At the MACE-MPA-0 (machine-learned potential) level, ThCr2Si2-type SrCo2P2 [I4/mmm] shows an atomic volume of 16.8 Å³ per atom. In experiments on it, the volume is 16.71 Å³/atom (diffraction).
According to PBEsol, Fe4CuCoO8 [F-43m] has an atomic volume of 9.3 Å³ per atom.
According to PBEsol, Mn [Fm-3m] (remark: doubtful) has an atomic volume of 10.4 Å³ per atom. Measurements on Mn (I-43m) find a volume of 12.20 Å³/atom (diffraction).
According to SevenNet-l3i5 (machine-learned potential), Ba2CaMoO6 [Fm-3m] has an atomic volume of 15.4 Å³ per atom. In experiments on it, the volume is 14.71 Å³/atom (diffraction).
According to SevenNet-0 (machine-learned potential), WTa2Hf3N6 [P-6] has an atomic volume of 11.9 Å³ per atom.
At the LDA level, CdCaF4 [P4/mmm] shows an atomic volume of 12.4 Å³ per atom.
At the PBE level, α-NaS shows an atomic volume of 22.9 Å³ per atom. Experimentally, NaS (R-3m) has a volume of 26.23 Å³/atom (diffraction).
According to PBEsol, C16 NiZr2 has an atomic volume of 17.6 Å³ per atom. When NiZr2 (I4/mcm) is measured, the volume is 18.47 Å³/atom (diffraction).
At the LDA level, Zn3Cd2MgSe6 [P31m] shows an atomic volume of 23.9 Å³ per atom.
At the PET-OMat-S+D3(BJ) (machine-learned potential) level, wurtzite GaSb shows an atomic volume of 28.8 Å³ per atom.
According to PBEsol, KAsF6 [R-3] has an atomic volume of 14.3 Å³ per atom. When KAsF6 (R-3) is measured, the volume is 14.17 Å³/atom (291 K, diffraction).
At the rSCAN level, Pt5Ba [P6/mmm] shows an atomic volume of 19.4 Å³ per atom.